rVV10 gives Mo2TiSe6 in C2/m (on the lattice of Zr2TiSe6) an average nearest-neighbor distance ⟨dNN⟩ of 2.599 Å and a mean Mo-site bond distance (CN = 6) of 2.676 Å.
LDA gives galena (PbS) in No. 225 (remark: without LO-TO splitting) an ω_max(Γ) of 76 1/cm. In experiments on PbS (Fm-3m), the highest zone-centre phonon is 65.04 cm⁻¹ (300 K, zone-centre TO phonon).
vdW-DF2 predicts that Be2CuAlTe4 in I-42m (at 4.5 GPa) has a lowest q = 0 optical phonon frequency ν_opt (minus sign if imaginary) of 73.26 1/cm.
PBEsol predicts that Zn₄As₂IBr in No. 82 (+0.8% (100) biaxial strain) has an atomic volume of 25.6 Å³/atom.
PET-OMAD-S+D3(BJ) (machine-learned potential) gives Mg₂CdZnTe₄ in No. 121 an elastic stiffness constant C44 of 17.74 GPa, an isotropic Poisson ratio (VRH) of 0.361, a polycrystalline longitudinal elastic wave velocity vl of 3.509 km/s, a speed of sound (shear waves, polycrystal) of 1.635 km/s and a θD^el of 174.6 K.
PBEsol gives Mo₂NbSb in No. 131 (remark: without LO-TO splitting) an ω_max(Γ) of 299 1/cm.
HISS predicts that LuCuOTe in No. 129 has an atomic volume of 18.1 Å³/atom.
r²SCAN+D3(BJ)-ATM predicts that MgAl2Se3S in Cm has a highest zone-center phonon frequency of the computed cell of 446.4 1/cm and a formation energy referenced to the P-42m phases of MgAl₂Se₄ and MgAl₂S₄ of 4.296 meV atom⁻¹.
LDA predicts that PbSn in No. 166 (under uniaxial strain of -3% in the [1-100] direction) has a lowest q = 0 optical phonon frequency ν_opt (minus sign if imaginary) of 22.19 1/cm.
r²SCANh gives GaAl₂NP₂ in No. 156 a calculated min. direct gap of 1.023 eV.
r2SCAN predicts that ZrTi₂O₆ in No. 8 (remark: without LO-TO splitting) has an ω_max(Γ) of 807 1/cm.
PBEsol predicts that PtAu3 in C2/m (-1.2% biaxial strain in the (001) plane) has a lowest q = 0 optical phonon frequency ν_opt (minus sign if imaginary) of 70.45 1/cm.